First-principles data

compound	symmetry	system	observed	theory	remark	result
LaTe₃	-	P(Te) center (5-fold site) in a sheet, 1 in every 24 substituted	-	PBE	-	unit-cell edge length a 4.412 Å; vertical distance between the top and bottom atoms 9.554 Å; average distance from the dopant site to its 5 nearest neighbors 3.133 Å; relative change in area per atom -0.802 %
cubic SrFe₄Sb₁₂	Im3̄, No. 204	Ru(Fe) center, 12.5% Ru doping	-	PBE	-	unit-cell edge length a 9.244 Å; average distance from the dopant site to its 6 nearest neighbors 2.633 Å; per-atom volume change ΔV/V0 0.864 %
monoclinic Sn₂GeC₃N₈	Pm, No. 6	-	-	PET-OMat-S+D3(BJ) (machine-learned potential)	-	formation enthalpy 0.58 eV/atom
trigonal ordered Si₀.₅Ge₀.₅	P3m1, No. 156	(112̄0) face, H-passivated thin film, t = 5.9 Å	Si0.5Ge0.5 (alloy, amorphous): optical gap 1.43 eV (film, hydrogenated a-Si,Ge:H, about 50 at.% Ge, magnetron sputtered, Tauc plot)	PBE	-	calculated E_gap 1.50 eV
trigonal TaMo₃N₄	P3̄m1, No. 164	Cᵢ⁰ center, 32-atom cell, μi = μi(pure element)	-	PBE	-	defect formation energy 3.89 eV
tetragonal ordered In₀.₆Al₀.₄P	I4̄m2, No. 119	-	-	PET-OMAD-S (machine-learned potential)	without LO-TO splitting	highest optical phonon frequency at Γ 424 cm⁻¹
rhombohedral TiTaC₂	R3̄m, No. 166	(112̄0) face, film thickness 7.7 Å	-	r²SCAN+SOC	-	D(E) averaged from about 0.2 eV below to about 0.2 eV above EF 0.326 states/eV per atom
orthorhombic CrMoCN	Pmm2, No. 25	-	-	PBE	-	unit-cell edge length a 2.718 Å; b-axis length 2.812 Å; lattice parameter c 4.853 Å
InCu3O2	R-3m	-	-	SevenNet-0 (machine-learned potential)	doubtful: it relaxed to a cell whose proportions differ from the given one's by over 8%	mean atomic volume 14.7 Å^3/atom
trigonal ZnAl₂	P3̄m1, No. 164	(101̄0) face, film thickness 12.1 Å	-	PBE+D3	-	calculated E_gap 0.00 eV
monoclinic Li₂CrO₃	Cc, No. 9	(010) face, film thickness 4.2 Å	-	PBE	-	E_vac − E_CBM 3.07 eV
trigonal ordered Sn₀.₃₇₅Ge₀.₆₂₅	P3m1, No. 156	V(Sn)⁰ center (site 1 of 3), Sn-rich environment, 32 atoms per supercell	-	PBE	-	defect formation energy 2.10 eV
monoclinic RuCo₄	C2/m, No. 12	(001) face, film thickness 15.8 Å	-	vdW-DF-C09	-	D(E) averaged from about 0.2 eV below to about 0.2 eV above EF 1.536 states/eV per atom; spin polarization near the Fermi level -25.15 %; maximum site-projected spin moment 1.572 Bohr magnetons
ilmenite-type LiNbO₃	R3̄, No. 148	-	LiNbO3 (R3c): shear modulus 68 GPa, Young's modulus 170 GPa	PBE	-	Hill-averaged shear modulus GH 34.04 GPa; Young's modulus (Voigt–Reuss–Hill average) 89.73 GPa; elastic constant C11 206.7 GPa; elastic constant C12 99.89 GPa; elastic constant C13 16.95 GPa; elastic constant C33 119.6 GPa
orthorhombic Ti₂NiSn	Ama2, No. 40	(100) face, film thickness 6.8 Å	-	PW91	doubtful: it includes the strain energy of another functional's geometry	specific surface energy 1.38 J/m²
orthorhombic GeSe₂	Fdd2, No. 43	(100) face, film thickness 9.8 Å	-	HSE06@PBE	-	ionisation energy 5.99 eV
monoclinic Pd₈Sn₃PbGe₄	Cm, No. 8	-	-	PBE	-	mean atomic volume 18.8 Å^3/atom
trigonal ordered In₀.₂₅Ga₀.₇₅Se	P3m1, No. 156	-	-	PBE+D3(BJ)	-	unit-cell edge length a 3.835 Å; lattice parameter c 16.18 Å
beta-Li3PO4	Pmn21	neutral P vacancy, 32-atom cell, from the pure elements	-	revPBE+D3(BJ)	doubtful: it includes the strain energy of another functional's geometry	defect formation energy 16.47 eV
orthorhombic ScBiO₂Se	Cmcm, No. 63	-	-	rev-vdW-DF2	-	mean atomic volume 17.0 Å^3/atom
monoclinic MgSnO₂	Pm, No. 6	V(Mg)⁰ center (site 2 of 3), cell size N_atoms = 24	-	PBEsol+D3(BJ)	-	calculated maximum bandgap in the neighbourhood of the Fermi energy 1.075 eV; calculated HOMO-LUMO gap 1.075 eV
orthorhombic NbB₂	Cmmm, No. 65	-	NbB2 (hexagonal, P6/mmm): density 6.97 g/cm³	PBEsol	-	unit-cell edge length a 3.095 Å; b-axis length 5.357 Å; lattice parameter c 3.284 Å; crystallographic density Dx 6.986 g/cm³; mean nearest-neighbour distance 1.999 Å; average distance from Nb to its 12 nearest neighbors 2.426 Å
Hf5ZrN6	P31m	-	-	PBE	-	D(E) averaged from about 0.4 eV below to about 0.4 eV above EF 0.250 states/eV per atom
β-InSe	P63/mmc	sheet, 2 layers	bulk InSe (P63/mmc): band gap 1.27 eV (300 K, optical absorption)	LDA	-	calculated E_gap 0.93 eV